Computed values

GGA-PBE run on AlScN₂ (112̄0) in P3m1, 8.4 Å film finished: mean nearest-neighbour distance = 1.911 angstrom, slab thickness d between the centres of the outermost atoms = 6.916 angstrom, minimum distance between any two atoms = 1.818 angstrom
r²SCAN run on CdGePAs (112̄0) in R3m, 6.1 Å film finished: theoretical E_g = 0.00 eV
PW91 run on MgZnO2 in P3m1, (11-20) surface, 8.2 Å film finished: E_vac − E_CBM = 3.57 eV
MACE-MPA-0 (machine-learned potential) run on MgSiO₃ (magnesium metasilicate) in C2/m, (100)-oriented surface, 5.2 Å film finished: γ_surf = 0.81 J m⁻²
LDA run on B20 nickel monosilicide finished: theoretical E_g = 0.00 eV [measured: NiSi (Pnma): band gap 0 eV (a metal, no gap)]
MACE-MPA-0 (machine-learned potential) run on GaAlNP in R3m, (11-20) surface, 3.5 Å film finished: γ_surf = 0.57 J m⁻²
HSE06@PBE run on zinc-blende gallium phosphide (110), 15.6 Å film finished: theoretical E_g = 1.82 eV [measured: bulk GaP (cubic, F-43m): band gap 2.26 eV (300 K)]
PET-OMAD-S (machine-learned potential) run on Pb₂SrCs₃Cl₉ in P3̄m1 finished: V/N = 35.7 Å³ per atom
GGA-PBEsol run on CoNiSi4 in R-3m, neutral Co vacancy, 24-atom cell, from the pure elements finished: formation energy = 3.14 eV
EAM (force field) run on Mo₂WTa₂ in Fmmm finished: Voigt–Reuss–Hill shear modulus = 100.3 GPa, VRH Young's modulus = 264.7 GPa
SevenNet-l3i5 (machine-learned potential) run on hexagonal magnesium diboride, aluminum dopant on a boron site, 1 in 16 finished: ΔE_sub = 2.07 eV
GGA-PBE run on NbTi3O8 in P2/m (remark: doubtful) finished: density of states N(E) averaged over approximately E_F ± 0.4 eV = 0.344 states/eV per atom
GGA-PBE run on MoWSe₄ in P6̄m2, rhenium dopant on a molybdenum site, 1 in 4 (remark: doubtful: it includes the strain energy of another functional's geometry) finished: ΔE_sub = 1.89 eV
revPBE+D3(BJ) run on Cd4SSe3 in Cm, (010) surface, 6.4 Å film finished: E_vac − E_CBM = 3.79 eV
LDA run on orthorhombic palladium diselenide, neutral lithium in an interstitial position, 24-atom cell, Se-rich (remark: doubtful: it includes the strain energy of another functional's geometry) finished: formation energy = -0.77 eV
LDA run on MoWSTe₃ in P3m1 finished: theoretical widest band gap in the vicinity of the Fermi level = 0.393 eV, theoretical occupied-unoccupied gap = 0.393 eV